Computed values

At the DFT-r2SCAN level, HfTa2BeB5 (#5) shows a cell volume per atom of 9.6 Å^3/atom.

According to DFT-r2SCAN, ThCr2Si2-type CeIr2Si2 has a cell volume per atom of 17.0 Å^3/atom. In experiments on it, the volume is 17.00 Å³/atom (diffraction).

At the DFT-r2SCAN level, AcOF (#216) shows a cell volume per atom of 17.6 Å^3/atom.

According to DFT-PBE, Li2AuGe (#216) has a cell volume per atom of 15.2 Å^3/atom. When Li2AuGe (F-43m) is measured, the volume is 14.68 Å³/atom (diffraction).

According to DFT-r2SCAN, AcRh2Si2 (#139) has a cell volume per atom of 18.9 Å^3/atom.

At the r²SCAN+rVV10 level, perovskite-type LaRh3B shows a cell volume per atom of 15.3 Å^3/atom. In the lab, it shows a volume of 15.42 Å³/atom (diffraction).

At the r²SCAN+rVV10 level, WMo3Se8 (P63/mmc) shows a cell volume per atom of 20.7 Å^3/atom.

At the HSE06+D3 level, SiPS (#52) shows a cell volume per atom of 19.9 Å^3/atom.

According to r²SCAN+rVV10, BaMgZnCl6 (#7) has a cell volume per atom of 25.6 Å^3/atom.

According to DFT-r2SCAN, Pd5SnP (#123) has a cell volume per atom of 15.6 Å^3/atom.

At the DFT-r2SCAN level, Tm3Cu4Ge4 (#71) shows a cell volume per atom of 16.9 Å^3/atom. In experiments on it, the volume is 17.05 Å³/atom (diffraction).

According to r²SCAN+rVV10, rock-salt RbCl (Fm-3m) has a cell volume per atom of 35.1 Å^3/atom. In the lab, RbCl (Fm-3m) shows a volume of 35.63 Å³/atom (diffraction).

At the DFT-r2SCAN level, Nd2AlO3N (#107) shows a cell volume per atom of 12.3 Å^3/atom. As measured, it has a volume of 12.28 Å³/atom (diffraction).

According to r²SCAN+rVV10, TaSb (#187) has a cell volume per atom of 20.8 Å^3/atom.

According to DFT-r2SCAN, RbLiWO4 (#82) has a cell volume per atom of 18.6 Å^3/atom.

At the optB86b-vdW level, HgAs2O3 (#191) shows a cell volume per atom of 23.0 Å^3/atom.

At the r²SCAN+rVV10 level, Cs3AlTe3 (#14) shows a cell volume per atom of 44.3 Å^3/atom. Experimentally, Cs3AlTe3 (P21/c) has a volume of 44.95 Å³/atom (293 K, diffraction).

At the DFT-r2SCAN level, rhombohedral double perovskite Ba2BiSbO6 shows a cell volume per atom of 15.8 Å^3/atom. In experiments on it, the volume is 15.66 Å³/atom (diffraction).

According to DFT-r2SCAN, ZrCuAu (#107) has a cell volume per atom of 17.1 Å^3/atom.

At the vdW-DF-cx level, LiTi2S4 (#164) shows a cell volume per atom of 16.7 Å^3/atom.

At the r²SCAN+rVV10 level, ScAu4 (#87) shows a cell volume per atom of 17.4 Å^3/atom.

At the DFT-r2SCAN level, TiSnO3 (#160) shows a cell volume per atom of 12.6 Å^3/atom.

According to DFT-r2SCAN, CrB (#63) has a cell volume per atom of 8.3 Å^3/atom. Experimentally, it has a volume of 8.50 Å³/atom (diffraction).

At the r²SCAN+rVV10 level, Ru2TiSi (#225) shows a cell volume per atom of 13.2 Å^3/atom.